DFT results

With PET-MAD-S 1.6 (machine-learned potential), we obtain for a Cd-on-In substitution in Al2InP3 in #156 (under -2.4% of biaxial strain in the (0001) plane ({111} on the underlying cubic axes), 1 in 4) a substitution energy of 0.8 eV. Calculations on the (001) surface plane of B1 gadolinium nitride (19.7 Å film) with DFT (PBEsol) yield a work function Φ of 2.9 eV. With DFT (PBEsol), we obtain for HfSiO4 in I41/amd an atomic volume of 11 Å3/atom. In experiments on it, the volume is 10.73 Å³/atom (diffraction). With DFT (PBEsol), we obtain for a free-standing 2D crystal of MoSTe (remark: doubtful) a conduction band minimum below the vacuum level of 4.9 eV. With r2SCAN meta-GGA, we obtain for a Si-on-Al substitution (4-fold site) in Al3C3Sc in #194 (1 in 18) a substitution energy of 0.6 eV. With r2SCAN meta-GGA, we obtain for a sheet of As2Se3 in P21/c (3 layers) an ionisation energy of 5.3 eV. Calculations on an I-on-Se substitution in zinc selenide (ZnSe) in #119 (under -1% of biaxial strain in the (001) plane, 1 in 16) with PBE+D3 yield a computed widest band gap in the vicinity of the Fermi level of 1.086 eV and a computed electronic gap between occupied and empty levels of 0.000 eV. When undoped ZnSe (phase not stated) is measured, the band gap is 2.7 eV (300 K, direct; zincblende and wurtzite not distinguished). With r2SCAN meta-GGA, we obtain for the (0001) surface plane of corundum-type indium(III) oxide (4.8 Å film) an ionisation energy of 5.7 eV. In experiments on In2O3 (Ia-3), the ionisation energy is 8.15 eV. With PBE+D3(BJ), we obtain for MoCrS2Se2 in P3m1 a c33 of 43.34 GPa, a c44 of 11.76 GPa and a Hill-averaged Poisson ratio of 0.258. Calculations on neutral antisite Nb on the Al sublattice (next to 8 Al, 1 Nb and 3 Ta) in ordered Ta0.5Nb0.5Al3 in #12 (24-atom cell, from the pure elements) with PET-OMat-S (machine-learned potential) yield an energy of formation of 1.3 eV. With PET-OMat-S (machine-learned potential), we obtain for Co3NiTa8 in #89 a B_0 of 210 GPa. Calculations on the (001) surface of α-cristobalite GeO2 in P41212 (5.5 Å film) with SCAN (remark: doubtful: it includes the strain energy of another functional's geometry) yield a surface energy of 1.7 J/m².